formula & symmetry & method & remark & result & measured \\
\hline
Na$_7$O$_2$Br$_3$ & I4/mmm & HSE06 & - & calculated smallest valence-to-conduction band separation at the same k-point 3.41 eV; calculated band gap with SOC 3.39 eV & - \\
K$_3$BSe$_3$ & C2/c & HSE06 & - & calculated smallest valence-to-conduction band separation at the same k-point 3.23 eV; calculated band gap with SOC 3.14 eV & - \\
PbInNpBr6 & P-31c & HSE06 & - & calculated smallest valence-to-conduction band separation at the same k-point 3.47 eV & - \\
DyLiTe$_2$ & P$\bar{3}$m1 & HSE06 & 4f levels left out & calculated smallest valence-to-conduction band separation at the same k-point 2.37 eV; calculated band gap with SOC 1.17 eV; calculated SOC-corrected minimum direct gap 2.15 eV & - \\
NbCa$_2$Na$_3$Se$_6$ & C2/m & HSE06 & - & calculated smallest valence-to-conduction band separation at the same k-point 1.45 eV; calculated band gap with SOC 1.15 eV; calculated SOC-corrected minimum direct gap 1.29 eV & - \\
GdLiS$_2$ & R$\bar{3}$m & HSE06 & - & calculated smallest valence-to-conduction band separation at the same k-point 2.83 eV & - \\
CsScGeS3 & P21/m & HSE06 & - & calculated smallest valence-to-conduction band separation at the same k-point 1.83 eV; calculated band gap with SOC 1.76 eV & - \\
rock salt AgCl & Fm$\bar{3}$m & HSE06 & - & calculated smallest valence-to-conduction band separation at the same k-point 4.53 eV; calculated band gap with SOC 2.36 eV & smallest direct gap = 5.1 eV (roughly, at an unstated temperature, from the absorption edge), band gap = 3.2 eV (rock-salt, 300 K, indirect) \\
CrScO$_2$Cl$_2$ & Pmm2 & HSE06 & - & calculated smallest valence-to-conduction band separation at the same k-point 3.74 eV & - \\
C$_{13}$H$_{10}$Cl$_2$N$_2$O & C2/c & HSE06 & - & calculated smallest valence-to-conduction band separation at the same k-point 4.46 eV; calculated band gap with SOC 4.33 eV & - \\
Pu$_2$Li$_6$O$_7$ & P$\bar{1}$ & HSE06 & - & calculated smallest valence-to-conduction band separation at the same k-point 3.16 eV & - \\
GdSiTe$_3$ & R$\bar{3}$ & HSE06 & - & calculated smallest valence-to-conduction band separation at the same k-point 1.56 eV; calculated band gap with SOC 1.32 eV & - \\
GaKSi$_3$O$_8$ feldspar & P$\bar{1}$ & HSE06 & - & calculated smallest valence-to-conduction band separation at the same k-point 6.56 eV; calculated band gap with SOC 6.52 eV & - \\
C$_{20}$H$_{24}$BrNO$_3$ & P1 & HSE06 & - & calculated smallest valence-to-conduction band separation at the same k-point 3.92 eV; calculated band gap with SOC 3.78 eV & - \\
SnFeTl$_2$Cl$_6$ & P$\bar{1}$ & HSE06 & - & calculated smallest valence-to-conduction band separation at the same k-point 3.50 eV; calculated band gap with SOC 3.38 eV & - \\
ZrAs2O7 & C2/c & HSE06 & - & calculated smallest valence-to-conduction band separation at the same k-point 6.10 eV; calculated band gap with SOC 6.01 eV & - \\